Task: estimate the DFT-r2SCAN result for the lanthanum iron aluminum oxide La3FeAl2O9 (Cmmm, #65) ([010] axis strained uniaxially by +0.8%).
Answer: volume 11.3 Å³/atom

Q: What does DFT-PBEsol give for YBiO2Se (Cmcm, #63) (+2.4% (100) biaxial strain)?
A: The volume is 18.2 Å³/atom.

Q: What does DFT-PBEsol give for CsScMnI6 (P312) (+1.5% biaxial strain in the (0001) plane)?
A: The magnetic moment per atom is 0.56 μB/atom.

Q: What does HISS give for Zr4Ir4Si3Ge (Pm, #6) ([100] axis strained uniaxially by -3%)?
A: The computed energy gap is 0.00 eV.

Task: estimate the DFT-HSE06 result for the cesium copper bromide CsCuBr3 (I4/mmm, #139) ([001] axis strained uniaxially by +2.4%).
Answer: computed smallest direct gap 0.740 eV, strain energy per atom 1.122 meV atom⁻¹ and applied uniaxial stress (σ > 0 for tension) 0.385 GPa

Task: estimate the DFT-HSE06 result for the ytterbium silver mercury germanide Yb3Ag2HgGe3 (Ima2, #46).
Answer: computed energy gap 0.00 eV

Q: What does DFT-r2SCAN give for MgZr4N5 (Immm) (+3% biaxial strain in the (001) plane)?
A: The lattice parameter a is 3.325 Å, the unit-cell parameter b is 4.670 Å, the length of lattice vector c is 15.84 Å, the density is 6.202 g cm⁻³, the ⟨d_NN⟩ is 2.292 Å and the distance from magnesium to the closest atom in its first coordination shell is 2.296 Å.

Task: estimate the DFT-r2SCAN result for the tin phosphide Sn3P4 (P-43m, #215).
Answer: bulk modulus 48 GPa

Q: What does DFT-r2SCAN give for MnRu2Li intermetallic (R-3m, #166) (3 GPa)?
A: The magnetic moment per atom is 0.00 μB/atom.

Task: estimate the DFT-r2SCAN result for the hafnium nitride Hf5N4 (I4/m, #87).
Answer: E_f -1.80 eV atom⁻¹

Q: What does mBEEF give for the cobalt iridium germanide CoIrGe2 (P21, #4) (uniaxial [001] strain of +1.6%, laterally clamped)?
A: The density of states within about 0.2 eV of the Fermi energy is 0.326 states/eV per atom.

Q: What does PET-OMat-S (machine-learned potential) give for TiPSe (Immm, #71)?
A: The Hill-averaged shear modulus G_H is 65.85 GPa, the Young's modulus E in the Hill approximation is 162.4 GPa, the Poisson's ratio from the Hill-averaged bulk and shear moduli is 0.233, the longitudinal wave speed c_L in a polycrystal is 6.038 km/s, the polycrystalline transverse sound velocity is 3.561 km/s and the Debye temperature from elastic wave velocities is 458.5 K.

Task: estimate the r2SCAN+rVV10 result for tetradymite (Bi2STe2).
Answer: E_f -0.35 eV atom⁻¹

Task: estimate the DFT-HSE06 result for the cesium sodium ytterbium iodide Cs2NaYbI6 (Fm-3m, #225) (remark: doubtful: two programs disagree under PBEsol; 4f levels left out).
Answer: computed energy gap 4.44 eV

Q: What does DFT-HSE06 give for La3AuN3 (P4/mmm)?
A: The volume is 18.3 Å³/atom.

Task: estimate the DFT-PBEsol result for HfNb2NiSi4 (Pm).
Answer: volume 14.8 Å³/atom

Task: estimate the DFT-PBEsol result for GaAlBSb3 (Cm, #8).
Answer: bulk modulus 65 GPa

Q: What does DFT-PBEsol give for HfSeTe (I212121)?
A: The median ħω of optical transitions is 3.688 eV.

Q: What does DFT-r2SCAN give for D019 Ni3Sn ([0001] axis strained uniaxially by +1%)?
A: The computed energy gap is 0.00 eV.
Experimentally, unstrained Ni3Sn (P63/mmc) has a band gap of 0 eV (a metal, no gap).

Q: What does PET-MAD-S 1.6+D3(BJ) (machine-learned potential) give for LaFCl2 (R3m, #160) ([1-100] axis strained uniaxially by +1.5%)?
A: The strain energy per atom is 1.243 meV atom⁻¹ and the applied uniaxial stress (σ > 0 for tension) is 1.136 GPa.

Q: What does DFT-r2SCAN give for Au4Ga (I-42m)?
A: The lattice parameter a is 5.859 Å, the length of lattice vector c is 5.505 Å, the density is 15.07 g cm⁻³ and the ⟨d_NN⟩ is 2.577 Å.

Task: estimate the rSCAN result for Hg3GeS2Se2 (Cmmm, #65).
Answer: reflectance (589 nm) 40.77 %, real refractive index (589 nm) 3.425, k at 589 nm 1.884, real refractive index (193 nm) 1.044 and k at 193 nm 1.692

Q: What does DFT-HSE06 give for WMo8 intermetallic (I4/mmm, #139)?
A: The density of states within about 0.2 eV of the Fermi energy is 0.426 states/eV per atom.

Task: estimate the DFT-HSE06 result for Cs3NaSe4 (Immm).
Answer: volume 40.3 Å³/atom

Q: What does rVV10 give for C6H12N2Te4Sn (C2/c) (remark: without LO-TO splitting)?
A: The ω_max(Γ) is 3048 cm⁻¹.

Task: estimate the DFT-PBEsol result for SrAu2GaAl intermetallic (I-4m2, #119).
Answer: density of states within about 0.2 eV of the Fermi energy 0.486 states/eV per atom, Hill-averaged shear modulus G_H 24.44 GPa, Young's modulus E in the Hill approximation 66.56 GPa, c11 108.2 GPa, c12 55.34 GPa and c13 72.39 GPa

Task: estimate the M05-2X result for C14H24Ge2 (C2/m, #12).
Answer: computed energy gap 8.44 eV

Q: What does DFT-r2SCAN give for the lithium copper fluoride Li3CuF6 (R3, #146) (remark: doubtful)?
A: The CBM effective mass is 6.21 m_e.

Task: estimate the MACE-MPA-0 (machine-learned potential) result for PdCdCu3 (C2/c).
Answer: Hill-averaged shear modulus G_H 36.54 GPa, Young's modulus E in the Hill approximation 99.48 GPa, Poisson's ratio from the Hill-averaged bulk and shear moduli 0.361, longitudinal wave speed c_L in a polycrystal 4.214 km/s, polycrystalline transverse sound velocity 1.964 km/s and Debye temperature from elastic wave velocities 270.9 K

Task: estimate the DFT-PBEsol result for La4Tl2O (I4/mmm).
Answer: computed energy gap 0.00 eV

Q: What does DFT-HSE06 give for PdAuIn4 intermetallic (P4/mmm, #123)?
A: The bulk modulus is 79 GPa.

Q: What does mBEEF give for Fe10InSn intermetallic (C2/m, #12) (remark: doubtful: it includes the strain energy of another functional's geometry)?
A: The E_f is 0.00 eV atom⁻¹.